Simulation summary

We ran r2SCAN on ScFeAl [Cmcm] and found that its largest local moment is 2.46 μ_B, its magnetisation μ_0M is 0.38 T, its absolute spin polarisation at the Fermi level is 17 % and its energy gain of the FM state over the most stable alternative spin configuration is 26 meV per magnetic atom.
When CaGa2S4 [Cccm] is calculated with r2SCAN, the volume per atom is 22.2 A^3/atom. Experiment gives CaGa2S4 (P21/c) a volume of 22.55 Å³/atom (270 K, diffraction).